Calculated properties

| crystal | symmetry | theory | result | measured |
|---|---|---|---|---|
| orthorhombic Cs$_{3}$InAs$_{2}$ | Ibam, no. 72 | r2SCAN+rVV10 | crystallographic density D$_{x}$ 4.66 g/cm3; cohesive energy per atom 2.48 eV per atom | - |
| tetragonal CsClO$_{4}$ (cesium perchlorate) | I4$_{1}$/amd, no. 141 | r²SCAN | V/N 18.6 Å^3/atom | CsClO4 (F-43m): volume = 21.01 Å³/atom (diffraction) |